Hf3Co2Ni2Si5 (Pmm2) by r²SCAN => lattice parameter a 3.960 angstrom, lattice parameter b 8.051 angstrom, lattice constant c 5.710 angstrom, density 8.312 g cm⁻³, ⟨d_NN⟩ 2.376 angstrom
C5H13Cl3N2Mn (P2_1) by LDA => magnetic moment per atom 0.21 μ_B/atom
bcc SF6 (Im-3m), at 4 GPa by r²SCAN+D3(BJ) (remark: doubtful: the pseudopotential, basis or grid may have caused an error) => volume per atom 11.5 A^3/atom [experiment: SF6 (C2/m) at ambient pressure: volume = 12.64 Å³/atom (diffraction)]
ZrNCl (zirconium chloronitride) (P4/nmm) by r²SCAN => E_form -1.95 eV per atom
Hf3FeIr2 (P4/mmm), +2.4% biaxial strain in the (001) plane by GGA-PBEsol (remark: doubtful) => electronic density of states near the Fermi level (within about 0.2 eV) 0.600 states/eV per atom
MgCd3Zn2O6 (Cm) by MACE-MPA-0 (machine-learned potential) => bulk modulus 101 GPa
Sc5SiTe4 (I4/m), (001) plane strained biaxially by +3% by GGA-PBEsol => electronic density of states near the Fermi level (within about 0.2 eV) 0.615 states/eV per atom, energy difference ΔE with respect to the unstrained lattice 18.94 meV per atom, average of the two in-plane principal stresses (tension taken as positive) 3.882 GPa
Ni5Co2Pt4 (Cm), using the Ni5Co2Cu4 cell parameters by HSE => computed E_g 0.00 eV
C6H6I2N2O (P-1) by HSE06+D3 => conduction-band effective mass 2.95 mₑ
Pd3Al (Pm-3m) by LAK => electronic density of states near the Fermi level (within about 0.2 eV) 0.750 states/eV per atom, average Fermi velocity 3.665 10⁵ m/s
ordered In0.125Ga0.875Se0.875S0.125 (P3m1), under biaxial strain of +3% in the (0001) plane, other dimensions fixed by HSE06@PBE => computed E_g 1.00 eV
Mo5Sb4 (I4/m) by MACE-MPA-0 (machine-learned potential) => elastic tensor component C44 74.26 GPa, Poisson's ratio (Hill) 0.300, speed of sound (longitudinal, polycrystalline) 4.421 km/s, transverse wave speed c_T in a polycrystalline solid 2.363 km/s, θ_D^el 292.9 K
Mn2CoGe (P4/mmm) by rVV10 => uniaxial magnetocrystalline anisotropy constant K_u (positive for easy axis) 0.949 MJ/m³, m_L (most magnetic element) 0.022 μB, Poisson's ratio (Hill) 0.280, speed of sound (longitudinal, polycrystalline) 6.092 km/s, transverse wave speed c_T in a polycrystalline solid 3.366 km/s, θ_D^el 484.6 K
MgHg2S2Se (I4mm) by GGA-PBEsol => E_form -0.48 eV per atom
ordered IrSnSe0.5S0.5 (Pc) by HSE (remark: doubtful) => harmonic mean of the directional hole effective masses 0.351 mₑ
SnZnSSe (P3m1), under biaxial strain of +3% in the (0001) plane, other dimensions fixed by rev-vdW-DF2 => computed minimum vertical band gap 0.536 eV